Computed values

1. CuNiGe3O8 [Cm, monoclinic], (100) plane strained biaxially by -1.5%: HSE calculated energy gap 3.59 eV
2. CdZn2S2Se [I-4m2, tetragonal]: r²SCAN calculated energy gap 1.82 eV
3. RuGe [P6/mmm, hexagonal], constrained to the FeGe lattice: r²SCAN calculated energy gap 0.00 eV; vs lab value: unstrained RuGe (B20 cubic, P213): band gap 0.15 eV (ceramic, electrical resistivity)
4. GaAlN2 [R-3m, rhombohedral], uniaxial [0001] strain of +0.75%: GGA-PBEsol calculated energy gap 1.88 eV
5. ScCu5 [F-43m]: r²SCAN calculated energy gap 0.00 eV
6. V2ZnN [P63/mmc]: HSE12s calculated energy gap 0.00 eV
7. Na2Se5 [C2/m, monoclinic]: HSE calculated energy gap 1.10 eV
8. MgZnO2 [P-3m1, trigonal], uniaxial [0001] strain of -0.5%: DD-r2SCANH calculated energy gap 4.87 eV; vs lab value: Mg0.5Zn0.5O (alloy): band gap 4.5 eV (film, metastable solid solution)
9. GeSiN2O [Cm, monoclinic], (001) plane strained biaxially by +1.5%: r²SCAN calculated energy gap 4.12 eV
10. Al2TaAsO8 [Cmmm, orthorhombic]: GGA-PBEsol calculated energy gap 1.09 eV
11. BaMgTl3 [I-4m2]: HSE calculated energy gap 0.00 eV
12. Cu2ZnI4 [I-42m, tetragonal], uniaxial [100] strain of +2%: GW (G₀W₀@r2SCAN) calculated energy gap 2.87 eV; vs lab value: Cu2ZnI4 (I-42m): band gap 3.1 eV (film, optical absorption)
13. Cs2K2OI2 [I4/mmm, tetragonal]: HSE calculated energy gap 2.66 eV
14. Sr2InBiO6 [C2/m]: r2SCAN+D3(BJ) calculated energy gap 1.32 eV
15. CsRb3H4Se4 [P1]: GGA-PBEsol calculated energy gap 2.52 eV
16. Ag3TaSe2Te2 [Cmm2, orthorhombic]: GW (G₀W₀@r2SCAN) calculated energy gap 2.36 eV
17. InAl5AsSb5 [P3m1, trigonal]: MS1 calculated energy gap 0.79 eV
18. RbK3Na4S4 [I4mm, tetragonal], +3.6% shear, axes [100] and [001]: SCAN0 calculated energy gap 4.46 eV
19. InGaTe [P3m1], +2% uniaxial strain along [0001]: HISS+SOC calculated energy gap 0.00 eV
20. Cs2Cu2Cl2IBr [Amm2, orthorhombic], uniaxial [001] strain of +4.5%: optPBE-vdW calculated energy gap 1.63 eV
21. HfCu5Al4 [P4/mmm, tetragonal]: r²SCAN calculated energy gap 0.00 eV
22. Ti3Ta2NbC6 [P-3m1, trigonal]: HSE calculated energy gap 0.00 eV
23. SrSi [R-3m, rhombohedral], constrained to the SrAl lattice: r2SCAN+D3(BJ) calculated energy gap 0.00 eV
24. CaAg2Sn3 [P6/mmm, hexagonal], constrained to the BaAg2Sn3 lattice: HSEsol calculated energy gap 0.00 eV
25. Ta2WNb2 [I4mm, tetragonal]: HSE calculated energy gap 0.00 eV
26. MgScPt [Cmcm, orthorhombic], (001) plane strained biaxially by -1.5%: r²SCAN calculated energy gap 0.00 eV
27. InGaAs2 [P4/nmm]: HSE calculated energy gap 0.00 eV; vs lab value: Ga0.5In0.5As (alloy): band gap 0.8 eV (polycrystal, 100 K, direct, n = 5e16 to 2.5e18 cm-3, photoconductivity)
28. MoP2 [P-6m2, hexagonal]: LDA calculated energy gap 0.00 eV; vs lab value: MoP2 (orthorhombic Cmc21): band gap 0 eV (metallic, no gap)
29. ScPdGa5 [P4/mmm, tetragonal]: WC calculated energy gap 0.00 eV
30. SrBePH [P3m1, trigonal]: WC calculated energy gap 1.32 eV
31. CaAgZnSi2 [I-4m2]: r²SCAN calculated energy gap 0.00 eV
32. Zr2Cr3Ir [R-3m, rhombohedral], constrained to the Zr2V3Ir lattice: mBEEF calculated energy gap 0.00 eV